Within PET-OMAD-S (machine-learned potential), CdAu3 (Pm-3m) is found to have a VRH shear modulus G of 18.78 GPa, a Young's modulus (Voigt–Reuss–Hill average) of 53.77 GPa, a C11 of 152.0 GPa, a C12 of 120.8 GPa, a C44 of 21.26 GPa and a νH of 0.432.
As measured, unstrained ScB2 (P6/mmm) has a Young's modulus of 480 GPa (experiment quoted from Levchenko et al.). scandium diboride (ScB2) (No. 191) (fixed YB2 cell) was studied in PET-OMAD-S (machine-learned potential), where its VRH shear modulus G equals 116.5 GPa, its Young's modulus (Voigt–Reuss–Hill average) equals 242.7 GPa, its C11 equals 306.1 GPa, its C12 equals 5.70 GPa, its C13 equals -2.55 GPa and its C33 equals 199.5 GPa.
SrHgO2 (No. 166) (+1.5% (0001) biaxial strain) was studied in PBEsol, where its VRH shear modulus G equals 15.85 GPa, its Young's modulus (Voigt–Reuss–Hill average) equals 43.53 GPa, its C11 equals 73.79 GPa, its C12 equals 29.32 GPa and its C13 equals 45.96 GPa.
Within PBEsol, Nb4FeRu3Sb4 (P-43m) is found to have a VRH shear modulus G of 74.20 GPa, a Young's modulus (Voigt–Reuss–Hill average) of 196.4 GPa, a maximum zone-centre phonon frequency ω_max of the modelled cell of 279.0 cm-1, an alloy formation enthalpy from the F-43m parent compounds NbFeSb and NbRuSb of 10.43 meV per atom, a νH of 0.323 and a longitudinal wave speed cL in a polycrystal of 5.601 km/s.
Within PET-OMAD-S (machine-learned potential), ruarsite (RuAsS) (P21/c) is found to have a VRH shear modulus G of 100.8 GPa, a Young's modulus (Voigt–Reuss–Hill average) of 249.0 GPa, a νH of 0.234, a longitudinal wave speed cL in a polycrystal of 6.344 km/s, a polycrystalline transverse sound velocity of 3.736 km/s and a θD from the mean sound velocity of 489.8 K.
NaNCO (No. 160) (+1% (11-20) biaxial strain) was studied in PBEsol, where its VRH shear modulus G equals 6.73 GPa, its Young's modulus (Voigt–Reuss–Hill average) equals 18.52 GPa, its strain energy per atom equals 0.424 meV per atom, its half-trace of the in-plane stress tensor (compression negative) equals 0.650 GPa and its νH equals 0.375.
Within LDA, B2 ScAg (No. 221) (remark: doubtful) is found to have a VRH shear modulus G of 34.49 GPa, a Young's modulus (Voigt–Reuss–Hill average) of 93.05 GPa, a νH of 0.349, a longitudinal wave speed cL in a polycrystal of 4.668 km/s, a polycrystalline transverse sound velocity of 2.248 km/s and a θD from the mean sound velocity of 284.0 K.
calcium bismuthide (Ca3Bi2) (No. 164) was studied in PBEsol, where its VRH shear modulus G equals 14.41 GPa, its Young's modulus (Voigt–Reuss–Hill average) equals 37.70 GPa, its C11 equals 58.48 GPa, its C12 equals 26.71 GPa and its C13 equals 27.41 GPa.
TiWN (No. 109) was studied in PET-OMat-S (machine-learned potential), where its VRH shear modulus G equals 81.23 GPa, its Young's modulus (Voigt–Reuss–Hill average) equals 218.0 GPa, its C11 equals 417.2 GPa, its C12 equals 183.1 GPa, its C13 equals 157.7 GPa and its C33 equals 284.9 GPa.
Within PET-OMAD-S (machine-learned potential), Mg6SbAs3 (Cm) is found to have a VRH shear modulus G of 18.47 GPa, a Young's modulus (Voigt–Reuss–Hill average) of 49.27 GPa, a maximum zone-centre phonon frequency ω_max of the modelled cell of 328.6 cm-1, an alloy formation enthalpy from the P-3m1 parent compounds Mg3Sb2 and Mg3As2 of 13.95 meV per atom, a νH of 0.334 and a longitudinal wave speed cL in a polycrystal of 4.480 km/s.
Within PBEsol, rock-salt SrTe (Fm-3m) is found to have a VRH shear modulus G of 21.93 GPa, a Young's modulus (Voigt–Reuss–Hill average) of 54.63 GPa, a C11 of 86.66 GPa, a C12 of 10.35 GPa, a C44 of 14.87 GPa and a νH of 0.246.
Within PBEsol, cubic indium nitride is found to have a VRH shear modulus G of 52.77 GPa, a Young's modulus (Voigt–Reuss–Hill average) of 140.1 GPa, a C11 of 172.3 GPa, a C12 of 116.2 GPa, a C44 of 80.46 GPa and a maximum zone-centre phonon frequency ω_max of the modelled cell of 560.5 cm-1.
rock salt magnesium sulfide was studied in PBEsol, where its VRH shear modulus G equals 54.99 GPa, its Young's modulus (Voigt–Reuss–Hill average) equals 133.6 GPa, its C11 equals 153.0 GPa, its C12 equals 40.53 GPa and its C44 equals 54.16 GPa.
Within PET-OMAD-S (machine-learned potential), Hg4SeS3 (No. 215) is found to have a VRH shear modulus G of 14.09 GPa, a Young's modulus (Voigt–Reuss–Hill average) of 38.96 GPa, a maximum zone-centre phonon frequency ω_max of the modelled cell of 258.6 cm-1, an alloy formation enthalpy from the F-43m parent compounds HgS and HgSe of 3.535 meV per atom, a νH of 0.383 and a longitudinal wave speed cL in a polycrystal of 3.094 km/s.
Within PET-OMat-S (machine-learned potential), Hf2VCN2 (No. 156) is found to have a VRH shear modulus G of 158.3 GPa, a Young's modulus (Voigt–Reuss–Hill average) of 389.4 GPa, a C11 of 450.3 GPa, a C12 of 148.1 GPa, a C13 of 133.6 GPa and a C33 of 430.2 GPa.
As measured, Ga2O3 (R-3c) has a Young's modulus of 283.4 GPa (film, (0001) face, nanoindentation). As measured, Ga2O3 (β, C2/m) at ambient pressure has a shear modulus of 88 GPa (Voigt average from measured single-crystal stiffnesses). α-Ga2O3 (R-3c) (at 6 GPa) was studied in PBEsol, where its VRH shear modulus G equals 102.0 GPa, its Young's modulus (Voigt–Reuss–Hill average) equals 268.6 GPa, its C11 equals 417.8 GPa, its C12 equals 198.9 GPa and its C13 equals 154.7 GPa.